DFT results

Calculations on RhPt2Zn (Cmmm) (-4.5% biaxial strain in the (001) plane, other dimensions held) with HSE06 yield a min. optical phonon freq. at Γ (imag. as negative) of 84.62 cm⁻¹.
With r2SCAN, we obtain for rhombohedral BeS2Zn (R3m) ((0001) plane strained biaxially by +1.6%, remaining dimensions unchanged) an E_strained − E_unstrained of 5.194 meV atom⁻¹ and a half-trace of the in-plane stress tensor (compression negative) of 3.128 GPa.
With SevenNet-0 (machine-learned potential), we obtain for TiNi4Ga (Cmmm) a bulk modulus B of 186 GPa.
Calculations on orthorhombic Al3Ga2N5 (Imm2) (at 15 GPa) with M06-SX yield a theoretical bandgap energy of 4.82 eV. As measured, Al0.6Ga0.4N (alloy, wurtzite, P63mc) has a band gap of 4.72 eV (film, 295 K, optical transmission).